Simulation summary

According to PET-OMat-S (machine-learned potential), cubic Cd1 La1 Mg1 Sc1 (F-43m) (remark: without LO-TO splitting) has a highest-frequency Γ mode without LO–TO splitting of 200 cm⁻¹.
According to rev-vdW-DF2, Sn2Ge3SeTe4 (R3m) has a volume per atom of 29.7 A^3/atom.
At the GFN1-xTB (tight binding) level, 3R-WS2 (R3m) (biaxially strained by +2.4% in the (0001) plane, cell otherwise fixed) (remark: doubtful: it relaxed to a cell whose proportions differ from the given one's by over 8%) shows an energy difference ΔE with respect to the unstrained lattice of 14.41 meV per atom and a mean in-plane stress σ_∥ (positive = tensile) of 5.402 GPa.
At the PBEsol level, orthorhombic Au1 Cs1 K1 P1 (Ama2) shows a formation energy from the elements of -0.45 eV atom⁻¹.
At the HSEsol level, tetragonal Cu2 Nb1 (I4/mmm) shows a softest optical mode frequency at q = 0 (negative if unstable) of 158.6 cm⁻¹.
According to PBEsol, orthorhombic Nb1 Pd2 (Immm) (under an applied pressure of 4 GPa) has a softest optical mode frequency at q = 0 (negative if unstable) of 141.7 cm⁻¹.
According to r2SCAN, α-SnS (under an applied pressure of 2 GPa) has a d_max from Sn to its first coordination shell of 2.637 Å and a dilatation ΔV/V of -6.387 %.
According to OFR2, baddeleyite-type NbNO (ε_biax = +0.5% in the (010) plane) has an energy difference ΔE with respect to the unstrained lattice of 0.630 meV per atom and a mean in-plane stress σ_∥ (positive = tensile) of 2.205 GPa.
At the PBEsol level, monoclinic Au1 Cl2 Cs4 H1 (P2/m) (+1% [010] uniaxial strain) shows a calculated electronic band gap of 2.26 eV.
According to PBEsol, MoFe8 (I4/mmm) (on the lattice of MoCr8) (remark: doubtful) has a softest optical mode frequency at q = 0 (negative if unstable) of 123.8 cm⁻¹.
According to PET-OMAD-S (machine-learned potential), tetragonal Ba1 Ca1 La2 Rh1 (P4/mmm) has a Hill shear modulus of 13.17 GPa, a VRH-averaged elastic modulus E of 34.62 GPa, a single-crystal elastic constant C11 of 69.32 GPa, a single-crystal elastic constant C12 of 28.36 GPa, a single-crystal elastic constant C13 of 13.56 GPa and a single-crystal elastic constant C33 of 42.64 GPa.
At the HSE06 level, orthorhombic C1 O1 Zr2 (Pmma) (lattice parameters set to Zr2CN values) shows a calculated electronic band gap of 0.00 eV.
According to HSE12s+SOC, BaAuSi (P63/mmc) has an electronic density of states near the Fermi level (within about 0.2 eV) of 0.667 states/eV per atom.
At the r2SCAN level, tetragonal As2 Cd1 (I4_122) (uniaxially strained by +1.6% along [001], zero transverse strain) (remark: without LO-TO splitting) shows a highest-frequency Γ mode without LO–TO splitting of 252 cm⁻¹.
According to r²SCAN+SOC, tetragonal C1 La1 Sn1 Ti2 (P4/mmm) (remark: doubtful: the cells may be in different spin or electronic states, so their differences needn't come from the stated change) has an electronic density of states near the Fermi level (within about 0.2 eV) of 0.666 states/eV per atom.
According to PET-OMat-S (machine-learned potential), tetragonal Ge1 S2 (I-42d) has a volume per atom of 25.6 A^3/atom. Experiment gives it a volume of 22.88 Å³/atom (diffraction).
At the PET-OMat-S (machine-learned potential) level, orthorhombic Au1 Co2 Zr2 (Immm) shows a bulk elastic modulus of 148 GPa.
According to r2SCAN, rhombohedral Bi1 Cd2 O6 Sc1 (R3) has a CBM effective mass of 0.29 m₀.
At the r2SCAN level, chalcopyrite LiInS2 shows a volume per atom of 22.8 A^3/atom. In the lab, LiInS2 (Pna21) shows a volume of 22.43 Å³/atom (diffraction).
According to GW (G0W0 from r²SCAN), monoclinic In6 S5 Te1 (Cm) has a calculated electronic band gap of 1.70 eV.
According to mBEEF, orthorhombic Br3 Cl1 I2 Rb2 Zr1 (Fmm2) has a formation energy from the elements of -1.83 eV atom⁻¹.
According to r²SCAN+D3(BJ), trigonal S3 Se3 Sn1 Zr2 (P3m1) has a formation energy from the elements of -1.32 eV atom⁻¹.
At the SevenNet-l3i5 (machine-learned potential) level, orthorhombic S4 Sr2 Th1 (Cmmm) shows a volume per atom of 31.5 A^3/atom.
According to r2SCAN, Nb6WAl (Cmmm) has an electrical resistivity at 300 K of 31.4 μΩ cm.